Q: What does PBEsol give for Ba5Sb3P [Cmc21]?
A: The atomic volume is 37.6 Å³/atom.

Q: What does r²SCAN give for Mg3STe2 [P-3m1] (+1% biaxial strain in the (10-10) plane)?
A: The atomic volume is 23.6 Å³/atom.

Q: What does r²SCAN+D4 give for RbCsO2Cl [Cm, No. 8]?
A: The atomic volume is 29.0 Å³/atom.

Task: estimate the optB88-vdW result for VWGe4 [C2/m].
Answer: atomic volume 15.5 Å³/atom

Task: estimate the LDA result for Cs6OTe2 [Fm-3m, No. 225].
Answer: atomic volume 38.1 Å³/atom

Q: What does r²SCAN give for Sr2CaSnTe4 [P2/m]?
A: The atomic volume is 35.3 Å³/atom.

Q: What does r²SCAN+D3(BJ)-ATM give for AgCuMo6 [Pm-3, No. 200]?
A: The atomic volume is 15.1 Å³/atom.

Task: estimate the SevenNet-l3i5 (machine-learned potential) result for Hf3Nb5Ru4 [I4/mmm] (-1% uniaxial strain along [001]).
Answer: atomic volume 17.7 Å³/atom

Task: estimate the PBEsol result for Nb3As [Pm-3n, No. 223].
Answer: atomic volume 16.4 Å³/atom
Measurements on Nb3As (P42/n) find a volume of 17.22 Å³/atom (diffraction).

Task: estimate the PBEsol result for W2VNb [F-43m, No. 216].
Answer: atomic volume 15.4 Å³/atom

Q: What does r²SCAN give for ZrWGe2 [P-6m2, No. 187]?
A: The atomic volume is 17.5 Å³/atom.

Q: What does rVV10 give for GaLiTe2 [P3m1, No. 156]?
A: The atomic volume is 27.0 Å³/atom.

Q: What does r²SCAN give for TaAlBa2O6 [Fm-3m, No. 225] (under 4 GPa)?
A: The atomic volume is 12.4 Å³/atom.

Task: estimate the r²SCAN result for Al3GaP2Sb2 [P-4m2, No. 115] (uniaxial strain ∥ [001]: +2%).
Answer: atomic volume 24.7 Å³/atom

Task: estimate the rVV10 result for rock-salt YN [Fm-3m].
Answer: atomic volume 15.0 Å³/atom
When it is measured, the volume is 14.65 Å³/atom (diffraction).

Q: What does r²SCAN+D3(BJ)-ATM give for Rb2LuScS4 [P2/m]?
A: The atomic volume is 24.9 Å³/atom.

Q: What does r²SCAN give for AlYO3 [Imma, No. 74] (uniaxial strain ∥ [100]: -3%)?
A: The atomic volume is 9.9 Å³/atom.
In experiments on unstrained AlYO3 (P63/mmc), the volume is 12.34 Å³/atom (diffraction).

Task: estimate the PET-OMat-S (machine-learned potential) result for BeRb2Cs2AsP [R3m, No. 160] ((0001) in-plane biaxial strain of +1.5%).
Answer: atomic volume 41.8 Å³/atom

Q: What does r²SCAN give for RuLuKH6 [F-43m, No. 216]?
A: The atomic volume is 10.3 Å³/atom.

Q: What does PBEsol give for Sc3Sb2 [R-3m, No. 166]?
A: The atomic volume is 24.8 Å³/atom.

Q: What does r²SCAN give for Al3PAs2 [I-4m2, No. 119] ((110) in-plane biaxial strain of +1.6%)?
A: The atomic volume is 22.4 Å³/atom.

Task: estimate the HSE06 result for Sn2GeS3 [Cm, No. 8].
Answer: atomic volume 24.1 Å³/atom

Q: What does HSE06 give for ScBaSiF [P4/nmm, No. 129]?
A: The atomic volume is 25.2 Å³/atom.

Task: estimate the r²SCAN+D3(BJ) result for Sc2Cu2STe3 [C2, No. 5] ((100) in-plane biaxial strain of +1%).
Answer: atomic volume 23.1 Å³/atom

Task: estimate the PBEsol result for ZnRh2Ta [I4/mmm, No. 139].
Answer: atomic volume 14.3 Å³/atom

Q: What does r²SCAN give for ZrMo3N2 [Amm2]?
A: The atomic volume is 13.2 Å³/atom.

Task: estimate the PET-MAD-S 1.6 (machine-learned potential) result for Pb2HgSnS4 [Pmm2].
Answer: atomic volume 24.8 Å³/atom

Task: estimate the r²SCAN result for RbBrF [I4/mmm, No. 139].
Answer: atomic volume 26.7 Å³/atom

Task: estimate the BLYP+D3(BJ) result for Cs2MgCl4 [I4/mmm].
Answer: atomic volume 31.1 Å³/atom
In the lab, Cs2MgCl4 (Pnma) shows a volume of 34.72 Å³/atom (diffraction).

Q: What does LAK give for CdPt2Ru [P4/mmm, No. 123]?
A: The atomic volume is 16.5 Å³/atom.

Task: estimate the PET-OMat-S (machine-learned potential) result for InTaO4 [Cmmm].
Answer: atomic volume 12.8 Å³/atom
Experimentally, InTaO4 (P2/c) has a volume of 11.98 Å³/atom (diffraction).

Q: What does TM give for TiVGe4 [F222]?
A: The atomic volume is 14.8 Å³/atom.